First-principles data

HfTaO4 (space group P21/c) was studied in SevenNet-0 (machine-learned potential), where its volume equals 12 Å³/atom.
orthorhombic Ni2GeSi (space group Pmc2_1, orthorhombic) (+3% biaxial strain in the (001) plane) was studied in r2SCAN, where its volume equals 13 Å³/atom.
Within rev-vdW-DF2, 1T-platinum diselenide (space group P-3m1, trigonal) (+1% uniaxial strain along [0001]) is found to have a volume of 21 Å³/atom. When unstrained PtSe2 (P-3m1) is measured, the volume is 20.18 Å³/atom (diffraction).
trigonal TaWN2 (space group P3m1, trigonal) (+1.6% biaxial strain in the (0001) plane) was studied in PBEsol, where its volume equals 12 Å³/atom.
BaSc2HfO6 (space group P4/mmm) was studied in SevenNet-0 (machine-learned potential), where its volume equals 13 Å³/atom.
InGa3Se4 (space group P3m1) was studied in LDA, where its volume equals 24 Å³/atom.
Within SevenNet-0 (machine-learned potential), rhombohedral CaSrNF (space group R3m, rhombohedral) is found to have a volume of 18 Å³/atom.
rhombohedral GeSi13 (space group R3m, rhombohedral) (+1% biaxial strain in the (0001) plane) was studied in PET-OMAD-S (machine-learned potential), where its volume equals 20 Å³/atom.
trigonal PbCdSSe (space group P3m1, trigonal) was studied in PBEsol, where its volume equals 25 Å³/atom.
β-zirconium nitride chloride was studied in PBE+D3(BJ), where its volume equals 17 Å³/atom. In the lab, it shows a volume of 17.29 Å³/atom (diffraction).
tetragonal Pb2HfTiO6 (space group P4mm, tetragonal) (at 20 GPa) was studied in PBE, where its volume equals 12 Å³/atom.
cubic LiBiHfTiO6 (space group F-43m, cubic) (at 3 GPa) was studied in PBEsol, where its volume equals 12 Å³/atom.
delta-molybdenum mononitride (space group P6_3mc, hexagonal) (-1% uniaxial strain along [1-100]) was studied in r2SCAN, where its volume equals 10 Å³/atom. Measurements on unstrained MoN (P63mc) find a volume of 10.01 Å³/atom (diffraction).
Nb4InC3 (space group P63/mmc) was studied in r2SCAN, where its volume equals 14 Å³/atom.
ScBi2AlO6 (space group R3) was studied in PBE, where its volume equals 13 Å³/atom.
Within PBE, monoclinic GeSi5 (space group C2/m, monoclinic) (-0.5% uniaxial strain along [001]) is found to have a volume of 21 Å³/atom.
L12 TiPt3 (space group Pm-3m) (+1.2% biaxial strain in the (001) plane) was studied in AM05, where its volume equals 15 Å³/atom. In experiments on unstrained TiPt3 (Pm-3m), the volume is 14.80 Å³/atom (diffraction).
rhombohedral Rb2BiPb3 (space group R-3m, rhombohedral) was studied in PBEsol, where its volume equals 36 Å³/atom.
Within PET-OMat-S (machine-learned potential), cubic NbAs2 (niobium diarsenide) (space group Pa-3, cubic) is found to have a volume of 22 Å³/atom. As measured, NbAs2 (C2/m) has a volume of 18.01 Å³/atom (295 K, diffraction).
WC-type niobium mononitride was studied in SevenNet-l3i5 (machine-learned potential), where its volume equals 11 Å³/atom. In experiments on it, the volume is 10.44 Å³/atom (diffraction).
Within PBEsol, hexagonal Pd2PtNiGe2 (space group P-6m2, hexagonal) is found to have a volume of 14 Å³/atom.
Within LDA, HfTiN2 (space group P4/mmm) is found to have a volume of 10 Å³/atom.
cubic ZrOTe (space group F-43m, cubic) was studied in SCAN, where its volume equals 21 Å³/atom.
bcc indium (+2% uniaxial strain along [111]) was studied in MS2, where its volume equals 26 Å³/atom. In the lab, unstrained In (I4/mmm) shows a volume of 25.49 Å³/atom (diffraction).
monoclinic GeSi3O8 (space group P2/m, monoclinic) (+3% biaxial strain in the (001) plane) was studied in rigid-ion Morse (force field), where its volume equals 9 Å³/atom.
Within PBE, orthorhombic Ti3Zn (space group Pmm2, orthorhombic) is found to have a volume of 16 Å³/atom.
hexagonal zinc sulphide (+1% biaxial strain in the (0001) plane) was studied in SevenNet-0 (machine-learned potential), where its volume equals 21 Å³/atom. Measurements on unstrained ZnS (P63mc) find a volume of 19.81 Å³/atom (diffraction).
cubic MnFePt6 (space group Fm-3m, cubic) was studied in PBEsol (remark: not the ground state), where its volume equals 14 Å³/atom.
Within MACE-MPA-0 (machine-learned potential), VSe (space group P63/mmc) (remark: not the ground state) is found to have a volume of 18 Å³/atom. As measured, it has a volume of 16.59 Å³/atom (diffraction).
monoclinic EuNiGe (space group P2_1/c, monoclinic) was studied in PBE+U, where its volume equals 21 Å³/atom.
trigonal In5GaN6 (space group P3m1, trigonal) (-0.5% uniaxial strain along [0001]) was studied in PBE, where its volume equals 15 Å³/atom.
Within PET-OMAD-S+D3(BJ) (machine-learned potential), rhombohedral In2SeS (space group R3m, rhombohedral) (+0.75% biaxial strain in the (0001) plane) is found to have a volume of 26 Å³/atom.